DFT results

When intermetallic PrPd₂In in Fm3̄m, cubic is calculated with SevenNet-l3i5 (machine-learned potential), the volume is 21 Å³/atom. When the magnesium chromium tantalum nitride Mg₂CrTaN₄ in P2/m, monoclinic (+1.5% uniaxial strain along [100]) is calculated with DFT-HSE06, the net moment is 0.0 μB/atom. We ran DFT-HSE06 on silver gallium selenide in P4₂/m, tetragonal (on the lattice of AgAlSe2) and found that its mean distance to the nearest neighbour is 2.445 Å and its mean distance from the Ga site to its 4 nearest neighbours is 2.427 Å. When intermetallic Pt₅NiPd₄ in P4/mmm, tetragonal (on the lattice of Pt5NiCu4) is calculated with DFT-PBEsol, the reflectance at 589 nm is 78.85 %, the refractive index at 589 nm is 1.918, the extinction coefficient at 589 nm is 5.269, the refractive index at 193 nm is 1.089 and the extinction coefficient at 193 nm is 1.481. When the titanium vanadium nitride Ti₃VN₂ in Imma, orthorhombic is calculated with DFT (LDA), the density of states within about 0.4 eV of the Fermi level is 0.590 states/eV per atom. We ran SevenNet-0 (machine-learned potential) on bunsenite (nickel oxide) (+1.6% biaxial strain in the (001) plane) (remark: not the ground state) and found that its energy relative to the unstrained cell is 4.044 meV/atom and its mean in-plane stress, positive in tension is 4.304 GPa. When ordered CdTe₀.₇₅Se₀.₂₅ in P4̄3m, cubic is calculated with DFT-r2SCAN, the volume is 34 Å³/atom. When C₂ZnN₂ in I4̄2d, tetragonal is calculated with rVV10 (remark: doubtful: it relaxed to a cell whose proportions differ from the given one's by over 8%), the volume is 19 Å³/atom. When Sn2GeSe6 in R-3 is calculated with DFT-HSE06, the calculated band gap is 1.0 eV. We ran DFT-r2SCAN on Mg4HgO5 in C2/m and found that its hole mass (harmonic mean over directions) is 2.329 m_e. We ran TM on aluminum monosulfide in I4/mmm, tetragonal and found that its calculated band gap is 0.7 eV. In the lab, C7H5N (Pc) shows a volume of 10.72 Å³/atom (135 K, diffraction). When benzonitrile in Pc, monoclinic is calculated with HSE06+D3, the volume is 11 Å³/atom. When BiCuSeTe in R3̄m, rhombohedral is calculated with rSCAN (remark: doubtful: it includes the strain energy of another functional's geometry), the energy of formation is -0.2 eV/atom. We ran RPA@r2SCAN on intermetallic GaCu₂Ag in P4/mmm, tetragonal (remark: doubtful: it includes the strain energy of another functional's geometry) and found that its energy of formation is 0.0 eV/atom. We ran DFT-HSE06 on Ba2LaTaO6 in R-3 and found that its lattice constant a is 6.137 Å, its lattice constant c is 14.79 Å, its density is 7.132 g/cm³ and its mean distance to the nearest neighbour is 2.179 Å. We ran r2SCAN+rVV10 on titanium diselenide in P6₃/mmc, hexagonal and found that its energy relative to the R-3m structure is 135.8 meV/atom.